r2SCAN predicts that CaAgCuF6 [R-3] (remark: the magnetic order is undecided) has a maximum local moment m_max of 1.21 μB, a saturation magnetisation μ_0M_s of 0.00 T and an E(lowest non-FM order) − E(FM) of -1 meV per magnetic atom. r2SCAN predicts that AlMnY [Amm2, #38] has a maximum local moment m_max of 3.77 μB, a saturation magnetisation μ_0M_s of 0.01 T, an unsigned degree of spin polarisation at EF of 2 % and an E(lowest non-FM order) − E(FM) of -111 meV per magnetic atom. PBE gives Au6GdSi2 [P4/mmm, #123] a maximum local moment m_max of 6.95 μB, a saturation magnetisation μ_0M_s of 0.00 T, an unsigned degree of spin polarisation at EF of 0.0 % and an E(lowest non-FM order) − E(FM) of -7 meV per magnetic atom. In experiments on Fe3Al (Fm-3m), the ordered moment is 1.46 μB (D03, for Fe, 298 K, A site, neutron diffraction) and the saturation magnetisation is 1.1 T (293 K). PBE gives Fe3Al [Fm-3m] a maximum local moment m_max of 2.40 μB, a saturation magnetisation μ_0M_s of 1.47 T, an unsigned degree of spin polarisation at EF of 52 % and an E(lowest non-FM order) − E(FM) of 51 meV per magnetic atom. r2SCAN predicts that AuMn4 [I4/mmm, #139] has a maximum local moment m_max of 3.96 μB, a saturation magnetisation μ_0M_s of 0.00 T, an unsigned degree of spin polarisation at EF of 0.0 % and an E(lowest non-FM order) − E(FM) of -237 meV per magnetic atom. r²SCAN+rVV10 gives AuCsTe3U [Cmcm, #63] (remark: the magnetic order is undecided) a maximum local moment m_max of 2.23 μB, a saturation magnetisation μ_0M_s of 0.00 T and an E(lowest non-FM order) − E(FM) of -1 meV per magnetic atom. r²SCAN+rVV10 gives FeHMgO3 [P-3m1, #164] a maximum local moment m_max of 3.52 μB, a saturation magnetisation μ_0M_s of 0.00 T and an E(lowest non-FM order) − E(FM) of -277 meV per magnetic atom. r²SCAN+U+rVV10 gives NiMn2VO6 [P1] a maximum local moment m_max of 4.01 μB, a saturation magnetisation μ_0M_s of 0.00 T and an E(lowest non-FM order) − E(FM) of -13 meV per magnetic atom. r2SCAN predicts that CaI6Y2 [C2/m, #12] (remark: the magnetic order is undecided) has a maximum local moment m_max of 0.44 μB, a saturation magnetisation μ_0M_s of 0.06 T and an E(lowest non-FM order) − E(FM) of -1 meV per magnetic atom. When NaO2Yb (R-3m) is measured, the saturation moment per atom is 0.34 μB (powder, in a saturating field, 0.47 K, high-field magnetization). r2SCAN predicts that NaO2Yb [R-3m, #166] (remark: the magnetic order is undecided) has a maximum local moment m_max of 0.91 μB, a saturation magnetisation μ_0M_s of 0.22 T and an E(lowest non-FM order) − E(FM) of 0.0 meV per magnetic atom. r²SCAN+U gives Ba5Cr2La2O11 [I4/mmm, #139] a maximum local moment m_max of 2.35 μB, a saturation magnetisation μ_0M_s of 0.00 T and an E(lowest non-FM order) − E(FM) of -82 meV per magnetic atom. r²SCAN+U gives FeNbO4 [P-421m] a maximum local moment m_max of 3.99 μB, a saturation magnetisation μ_0M_s of 0.00 T and an E(lowest non-FM order) − E(FM) of -90 meV per magnetic atom. r²SCAN+U gives Cl5Cs2Mn [P4/mmm, #123] a maximum local moment m_max of 3.78 μB, a saturation magnetisation μ_0M_s of 0.00 T and an E(lowest non-FM order) − E(FM) of -43 meV per magnetic atom. r2SCAN predicts that CdI2-type vanadium(II) bromide has a maximum local moment m_max of 2.54 μB, a saturation magnetisation μ_0M_s of 0.00 T and an E(lowest non-FM order) − E(FM) of -27 meV per magnetic atom. PBE gives BeEuH4 [Cmcm, #63] a maximum local moment m_max of 6.53 μB, a saturation magnetisation μ_0M_s of 1.25 T, an unsigned degree of spin polarisation at EF of 86 % and an E(lowest non-FM order) − E(FM) of 6 meV per magnetic atom. In the lab, CrSe (phase not stated) shows an ordered moment of 2.9 μB (for Cr, in the basal plane, only the component perpendicular to c; non-collinear umbrella structure, total moment is larger, neutron diffraction). r²SCAN+rVV10 predicts that CrSe [P42/mmc] has a maximum local moment m_max of 3.52 μB, a saturation magnetisation μ_0M_s of 0.99 T and an E(lowest non-FM order) − E(FM) of 2.5 meV per magnetic atom. r2SCAN gives CuGd3Si3 [Imm2, #44] a maximum local moment m_max of 7.25 μB, a saturation magnetisation μ_0M_s of 1.81 T, an unsigned degree of spin polarisation at EF of 29 % and an E(lowest non-FM order) − E(FM) of 10 meV per magnetic atom. r²SCAN+U gives MnV2O6 [C2/m] a maximum local moment m_max of 4.08 μB, a saturation magnetisation μ_0M_s of 0.00 T and an E(lowest non-FM order) − E(FM) of -8.5 meV per magnetic atom. r2SCAN gives Ba2O6TiU [Fm-3m, #225] a maximum local moment m_max of 1.08 μB, a saturation magnetisation μ_0M_s of 0.16 T, an unsigned degree of spin polarisation at EF of 100 % and an E(lowest non-FM order) − E(FM) of 8 meV per magnetic atom. PBE predicts that CrO3V [C2/c, #15] has a maximum local moment m_max of 2.56 μB, a saturation magnetisation μ_0M_s of 1.05 T, an unsigned degree of spin polarisation at EF of 100 % and an E(lowest non-FM order) − E(FM) of 8 meV per magnetic atom. r2SCAN predicts that Ga3Gd6Pd [C2/m, #12] has a maximum local moment m_max of 7.68 μB, a saturation magnetisation μ_0M_s of 2.26 T, an unsigned degree of spin polarisation at EF of 32 % and an E(lowest non-FM order) − E(FM) of 41 meV per magnetic atom. r²SCAN+U predicts that CuFe2F6 [P-1] has a maximum local moment m_max of 3.47 μB, a saturation magnetisation μ_0M_s of 0.00 T and an E(lowest non-FM order) − E(FM) of -14 meV per magnetic atom. r²SCAN+U gives F6K2MgMn [P4/mmm, #123] a maximum local moment m_max of 4.19 μB, a saturation magnetisation μ_0M_s of 0.00 T and an E(lowest non-FM order) − E(FM) of -13 meV per magnetic atom. r2SCAN gives VZn [P4/mmm] a maximum local moment m_max of 2.04 μB, a saturation magnetisation μ_0M_s of 0.00 T, an unsigned degree of spin polarisation at EF of 0.0 % and an E(lowest non-FM order) − E(FM) of -280 meV per magnetic atom.